First-principles data

| crystal | space group | system | theory | calculated band gap [eV] | observed |
|---|---|---|---|---|---|
| Hf4Sb2AsP | P-3m1 | - | HISS | 0.00 | - |
| Ir8Al | I4/mmm | - | r2SCAN | 0.00 | - |
| Ti2TaMo2 | R-3m | - | HSE06 | 0.00 | - |
| BiSe2 | C2/m | sheet, 2 layers | HSE06+D3 | 1.60 | - |
| MnSeTe | P3m1 | sheet, 2 layers | rVV10 | 0.00 | - |
| Sc$_4$Ru$_3$Si(110) slab | P4/mmm | 11.4-Å-thick slab | r2SCAN+SOC | 0.00 | - |
| C$_3$N$_2$H$_4$I | C2/m | two-dimensional structure, 1 ML | HSE06+D3 | 3.70 | - |
| AgInS$_2$ | Pna2$_1$ | - | HSE06 | 1.70 | band gap 1.98 eV (300 K, polarized electroreflectance) |
| MgCd$_3$S$_3$Se | Cm | - | HSE06 | 2.21 | - |
| CaLaNiCu | Amm2 | - | HSE06 | 0.00 | - |
| Ag$_2$HgGeS$_2$Se$_2$ | P1 | - | CAM-B3LYP | 3.42 | - |
| Hf$_2$ZrS$_2$Se$_4$ | C2/m | two-dimensional structure, 2-layer | HSE06+D3 | 1.35 | - |
| MoPd$_5$ | - | (10-10) thin film, ~8 Å thick ({11-20} of the parent hexagonal lattice) | HSE06 | 0.00 | - |
| YNiGa$_2$ | Cmcm | - | PBEsol | 0.00 | - |
| V$_2$Pt$_3$Se$_5$Te$_5$ | Cm | - | r2SCAN+D3(BJ) | 0.00 | - |
| YAu2 | I4/mmm | (001) surface, 4.5 Å film | HSE06 | 0.00 | - |